Simulation summary

## MnBe₄P in F4̄3m
r2SCAN results
volume per atom: 8.3 Å3/atom

## V₃GaN in Cmcm
r2SCAN results
volume per atom: 11.8 Å3/atom

## SmRh in Pnma
PBE results
volume per atom: 22.4 Å3/atom
experimental value: SmRh (Pm-3m): volume = 20.82 Å³/atom (diffraction)

## KAuSe in P6̄m2
r2SCAN+rVV10 results
volume per atom: 26.6 Å3/atom
experimental value: KAuSe (Cmcm): volume = 29.27 Å³/atom (diffraction)